DFT results

Q: What does r²SCAN give for Hf substituting for Ta (next to 8 Ta) in Ta7Mo (space group Cmmm) (3.57% Hf)?
A: The density of electronic states g(E) within roughly 0.4 eV on either side of the Fermi level is 1.158 states/eV per atom.

Task: estimate the HSE result for the Cd₃HgZnS₅ (112̄0) surface (space group R3m) (thickness t = 8.1 Å).
Answer: specific surface energy 0.3 J m-2

Task: estimate the HSE result for a Zn_Ge center (site 2 of 2) in 4H-Ge (1-in-32 replacement).
Answer: theoretical energy of the lowest unoccupied state relative to the highest occupied state 0.000 eV

Q: What does HSE06@PBE give for the MgS (101̄0) surface (space group P6₃mc) (thickness t = 10.4 Å)?
A: The ionization energy is 5.0 eV.

Task: estimate the r2SCAN+D3(BJ) result for Hf₂ZrTiS₈ (space group Pm).
Answer: atomic volume 22 Å³/atom

Task: estimate the BLYP result for the LaIrAl₃ (1 0 0) surface (space group I4mm) (thickness t = 8.6 Å) (remark: doubtful: it includes the strain energy of another functional's geometry).
Answer: specific surface energy 0.9 J m-2

Q: What does HSE give for the SrCuBi (112̄0) surface (space group P6₃/mmc) (thickness t = 6.9 Å)?
A: The theoretical band-gap energy is 0.5 eV.

Q: What does HSE give for a Cd_W center in SrWO₄ (space group C2/c) (1-in-4 replacement) (remark: doubtful)?
A: The theoretical largest eigenvalue gap in the neighborhood of the Fermi level is 2.826 eV.

Task: estimate the PET-MAD-S 1.6 (machine-learned potential) result for Mg₂Zr₅ScRu₄ (space group I4/mmm).
Answer: shear modulus (VRH average) 44.24 GPa, polycrystalline Young's modulus (Hill) 114.6 GPa, maximum zone-centre phonon frequency ω_max of the modelled cell 265.4 cm^-1, enthalpy of mixing ΔH_mix from the P4/mmm end members MgSc₃Ru₂ and MgZr₃Ru₂ -6.915 meV atom⁻¹, Poisson's ratio from the Hill-averaged bulk and shear moduli 0.295 and longitudinal wave velocity of the polycrystalline aggregate 4.680 km s⁻¹

Q: What does r²SCAN give for Mg2Hg2ZnS5 (space group Cm)?
A: The lattice parameter a is 13.35 Å, the b is 4.028 Å and the cell length c is 9.894 Å.

Q: What does r2SCAN+SOC give for CaTiNbIr₂ (space group I4̄m2)?
A: The density of electronic states g(E) within roughly 0.4 eV on either side of the Fermi level is 0.583 states/eV per atom.

Task: estimate the HSE result for the SrNiCuSi (112̄0) surface (space group P6̄m2) (thickness t = 4.0 Å) (remark: doubtful).
Answer: density of electronic states g(E) within roughly 0.2 eV on either side of the Fermi level 0.689 states/eV per atom

Task: estimate the DFT-LDA result for the Zr₂ZnIn (1 1 0) surface (space group P4/mmm) (thickness t = 6.4 Å) (remark: doubtful).
Answer: density of electronic states g(E) within roughly 0.2 eV on either side of the Fermi level 1.080 states/eV per atom

Experimentally, LaNbO4 (monoclinic fergusonite, C2/c) has a band gap of 4.35 eV (powder, UV-vis diffuse reflectance).
Q: What does GGA-PBEsol give for tetragonal LaNbO₄?
A: The theoretical minimum vertical band gap is 4.253 eV.

Q: What does PET-OMAD-S (machine-learned potential) give for the TaIrSi (1 1 0) surface (space group Pnma) (thickness t = 9.7 Å)?
A: The specific surface energy is 2.8 J m-2.

Task: estimate the GGA-PBEsol result for a Sb_Si center in EuPt₂Si₂ (space group C2/m) (1-in-12 replacement).
Answer: density of electronic states g(E) within roughly 0.4 eV on either side of the Fermi level 1.490 states/eV per atom, spin polarization near the Fermi level 0.66 %, M_tot per cell 0.138 μB and maximum local spin moment 6.667 μB

Q: What does r2SCAN+SOC give for the (10-10) surface of CaMgAu2 (space group R-3m) (9.4 Å film)?
A: The density of electronic states g(E) within roughly 0.2 eV on either side of the Fermi level is 0.404 states/eV per atom.

Task: estimate the DFT-LDA result for an Al_Mg center in Ba₄Mg₃ (space group Cmmm) (1-in-12 replacement).
Answer: density of electronic states g(E) within roughly 0.4 eV on either side of the Fermi level 1.192 states/eV per atom

Task: estimate the MACE-MPA-0+D3(BJ) (machine-learned potential) result for HfZr₃Cl₈ (space group Cm).
Answer: shear modulus (VRH average) 17.03 GPa, polycrystalline Young's modulus (Hill) 44.17 GPa, maximum zone-centre phonon frequency ω_max of the modelled cell 303.3 cm^-1, enthalpy of mixing ΔH_mix from the Fmm2 end members ZrCl₂ and HfCl₂ -2.742 meV atom⁻¹ and Poisson's ratio from the Hill-averaged bulk and shear moduli 0.297

Q: What does GGA-PBEsol give for InAlSb₂ (space group Cm)?
A: The theoretical band-gap energy is 0.0 eV.

Q: What does AM05 give for the (100) surface of SrLa4Te5 (space group I4/mmm) (4.5 Å film) (remark: doubtful: it includes the strain energy of another functional's geometry)?
A: The specific surface energy is 0.7 J m-2.

In experiments on Ge2SSe (alloy, Pnma), the ionisation energy is 5.6 eV (XPS).
Task: estimate the HSE result for a sheet of Ge2SSe (space group P21/c) (1 layer).
Answer: ionization energy 5.0 eV

Q: What does r²SCAN give for a neutral Ti vacancy in Ti2ZnSb3 (space group P-4m2) (24-atom cell)?
A: The mean radial displacement of the defect's first coordination shell (positive outward) is 0.026 Å and the maximum change in position of a host atom is 0.188 Å.

Q: What does HSE give for the (11-20) surface of La2LuScO6 (space group P3m1) (7.4 Å film)?
A: The theoretical band-gap energy is 4.0 eV.

Task: estimate the r²SCAN result for the (0001) surface of Sr3IrN3 (space group P63/m) (10.5 Å film).
Answer: density of electronic states g(E) within roughly 0.2 eV on either side of the Fermi level 0.823 states/eV per atom

Task: estimate the HSEsol result for the CaRhBi (1 0 0) surface (space group Pnma) (thickness t = 3.6 Å) (remark: doubtful: this k-mesh is coarse for a metal).
Answer: electron affinity χ 3.3 eV

Q: What does r²SCAN give for an Al_Cd center (site 1 of 2) in Cd₂HgZn₂Te₅ (space group Cm) (1-in-6 replacement)?
A: The lattice parameter a is 7.882 Å, the b is 4.543 Å, the cell length c is 18.41 Å, the avg. dopant–NN distance (4 neighbors) is 2.662 Å and the relative variation of the volume per atom is 0.201 %.

Q: What does GGA-PBEsol give for Be3ZnTe4 (space group P-43m)?
A: The E_f is -0.3 eV per atom.

Task: estimate the HSE result for Sc₃CoCu₂ (space group Cmmm).
Answer: theoretical band-gap energy 0.0 eV

Task: estimate the GGA-PBEsol result for a Sn_Al center (site 1 of 5) in InAl₅P₄Sb₂ (space group P3m1) (1-in-15 replacement).
Answer: density of electronic states g(E) within roughly 0.4 eV on either side of the Fermi level 0.136 states/eV per atom

Q: What does GGA-PBEsol give for a (001)-oriented slab of RbNaCdO₂ (film thickness ~7 Å, plane indexed on the ordered lattice, K replacing the outermost Rb atoms)?
A: The theoretical minimum vertical band gap is 1.410 eV.

Q: What does r²SCAN give for a neutral Zr interstitial in Zr2C (space group P-3m1) (27-atom cell)?
A: The maximum change in position of a host atom is 0.202 Å.